Computed values

Task: estimate the PBE result for orthorhombic Ag3Cu3Sn2 (Pmm2).
Answer: D(E) averaged from about 0.2 eV below to about 0.2 eV above EF 0.268 states/eV per atom

Q: What does r2SCAN give for a sheet of Hf3S5Te (+1.5% biaxial strain in its plane)?
A: The electron affinity χ is 4.88 eV.

Q: What does PBE give for Sn2TiTaO6 (P4/mmm)?
A: The average volume per atom is 13.0 A^3/atom.

Q: What does PBE give for PbNiCl4 (C2/m) (-4.5% biaxial strain in the (100) plane)?
A: The maximum local spin moment is 1.464 μ_B.

In experiments on LaAlO3 (Pm-3m), the volume is 11.11 Å³/atom (diffraction).
Q: What does AM05 give for LaAlO3 (I4/mcm)?
A: The average volume per atom is 10.9 A^3/atom.

Q: What does LDA give for trigonal Ge3SSeTe (P3m1)?
A: The average volume per atom is 21.7 A^3/atom.

Task: estimate the vdW-DF-C09 result for orthorhombic F4MnNi (Cmmm) (remark: doubtful: it includes the strain energy of another functional's geometry).
Answer: heat of formation -2.07 eV/atom

Task: estimate the PBEsol result for Ti3Mo2Cu5 (P3m1) (at 5 GPa).
Answer: D(E) averaged from about 0.2 eV below to about 0.2 eV above EF 0.918 states/eV per atom

Task: estimate the PET-OMat-S+D3(BJ) (machine-learned potential) result for rhombohedral MgSe2Zn (R3m).
Answer: incompressibility 55 GPa

Task: estimate the GFN1-xTB (tight binding) result for GeSi5 (Imm2) (+2% uniaxial strain along [001]) (remark: without LO-TO splitting).
Answer: highest phonon wavenumber at q = 0 (without LO–TO splitting) 434 cm⁻¹

Q: What does MACE-MPA-0 (machine-learned potential) give for collapsed tetragonal LaFe2As2 (I4/mmm)?
A: The polycrystalline shear modulus in the Voigt-Reuss-Hill approximation is 43.17 GPa, the E_Hill is 115.9 GPa, the C11 is 204.2 GPa, the C12 is 80.80 GPa, the C13 is 106.4 GPa and the C33 is 127.8 GPa.

Q: What does PBE give for orthorhombic Co4CuNi3 (Pmmm) (under an applied pressure of 2 GPa)?
A: The net magnetic moment μ is 1.10 μ_B/atom.

Task: estimate the PBE result for rhombohedral CNNb2 (R-3m) (biaxial ε∥ = +0.75%, (10-10) plane).
Answer: D(E) averaged from about 0.2 eV below to about 0.2 eV above EF 0.315 states/eV per atom and average band velocity magnitude at EF 7.182 10⁵ m/s

Experimentally, unstrained FeNi (tetrataenite, P4/mmm) has a density of 8.275 g/cm³ (calculated from cell). Experimentally, unstrained FeNi (tetrataenite, tetraauricupride type, P4/mmm) has a = 2.533, c = 3.582 Å (primitive tetragonal cell, Z=1).
Task: estimate the PBE result for tetrataenite (FeNi) ([001] axis strained uniaxially by -1.5%).
Answer: cell parameter a 2.528 Å, c-axis lattice parameter 3.519 Å, density 8.453 g/cm3, mean NN distance 2.509 Å, shortest center-to-vertex distance in the Fe coordination polyhedron 2.509 Å and distance from Fe to its farthest first-shell neighbor 2.528 Å

Q: What does r2SCAN+D3(BJ) give for NaLiC2 (Imm2) (remark: without LO-TO splitting)?
A: The highest phonon wavenumber at q = 0 (without LO–TO splitting) is 1921 cm⁻¹.

Task: estimate the SevenNet-l3i5 (machine-learned potential) result for tetragonal HfO9Pb3Ti2 (P4mm) (remark: doubtful: it relaxed to a cell whose proportions differ from the given one's by over 8%).
Answer: C44 21.04 GPa